crystal	space group	case	theory	remark	result	experimental value
TaRuGe	P6̄m2, #187	-	DFT-HSE06	without LO-TO splitting	top optical phonon 278 cm-1	-
Ba₂CuO₂F₂	I4/mmm, #139	under 4 GPa	PBEsol+DMFT	-	largest lasting moment of a d shell in the paramagnet 0.767 μB; largest instantaneous moment of a d shell 0.905 μB	-
Sc₅Bi₄S	I4/mmm, #139	using the Sc₅Sb₄S cell parameters	PET-OMat-S (machine-learned potential)	-	shear modulus (Hill average) 33.36 GPa; Young's modulus (Hill average) 87.47 GPa; elastic constant C11 111.8 GPa; elastic constant C12 77.83 GPa; elastic constant C13 34.73 GPa; elastic constant C33 177.4 GPa	-
Ca₂Ir₄LiSi₃	P4̄m2, #115	-	TPSS	-	density of states within about 0.2 eV of the Fermi level 0.337 states/eV per atom	-
Ge₃Pb₄C₃	R3m, #160	-	BLYP	doubtful: it includes the strain energy of another functional's geometry	energy of formation 0.69 eV/atom	-
anti-CdI2-type Ta₂C	-	-	PET-MAD-S 1.6 (machine-learned potential)	-	shear modulus (Hill average) 123.7 GPa; Young's modulus (Hill average) 317.9 GPa; elastic constant C11 430.1 GPa; elastic constant C12 138.9 GPa; elastic constant C13 156.3 GPa; elastic constant C33 461.6 GPa	-
Na₂AuCoO₄	Pm, #6	-	DFT-PBEsol	-	shortest distance from Na to its first shell of neighbours 2.319 Å; longest distance from Na to its first shell of neighbours 2.589 Å	-
Fe2AuCo2NiGa2	P-4m2	-	DFT-PBEsol	-	elastic constant C13 162.4 GPa; elastic constant C33 250.4 GPa; elastic constant C44 76.66 GPa; largest spin moment on one atom 2.705 μB; Poisson's ratio (Hill average) 0.347; longitudinal speed of sound in a polycrystal 4.999 km/s	-
FrAgCu₂S₂	C2/m, #12	C2/m atomic arrangement with 33% mixed pairs	mBEEF	doubtful: it includes the strain energy of another functional's geometry	energy of formation -0.61 eV/atom	-
C₆H₂Cl₂O₄	P2₁/c, #14	-	rVV10	-	lattice constant a 7.520 Å; lattice constant b 5.514 Å; lattice constant c 9.833 Å; density 2.048 g/cm³; mean distance to the nearest neighbour 1.273 Å; β of the conventional cell 123.8 °	a = 7.534 Å (single crystal, 100 K, single-crystal X-ray diffraction, on the paper's own axes)
C₂H₅N₃O₃	Cc, #9	under 4 GPa	DFT (LDA)	-	calculated smallest direct gap 2.997 eV	-
Ruddlesden–Popper Sr₄Cr₃O₁₀	-	biaxial ε_∥ = -1.6%, (001) plane	DFT-PBEsol	not the ground state	density of states within about 0.4 eV of the Fermi level 0.437 states/eV per atom; spin polarisation near the Fermi level 78.33 %; largest spin moment on one atom 1.805 μB; energy relative to the unstrained cell 5.793 meV/atom; mean in-plane stress, positive in tension -5.257 GPa	-
PtI₂Br	C2/c, #15	biaxial ε_∥ = -1%, (001) plane	DFT-PBEsol	doubtful: it relaxed to a cell whose proportions differ from the given one's by over 8%	volume 30.4 Å³/atom	-
Cd4GeSiO8	P2/m	+2.4% biaxial strain in the (010) plane	GLLB-SC	-	mean electron mass 0.22 m_e	-
TiTaRe₄	F4̄3m, #216	-	DFT-HSE06	doubtful: it includes the strain energy of another functional's geometry	energy of formation -0.19 eV/atom	-
Ni₃GeSe₄	Pc, #7	-	DFT-HSE06	doubtful: it includes the strain energy of another functional's geometry	energy of formation -0.15 eV/atom	-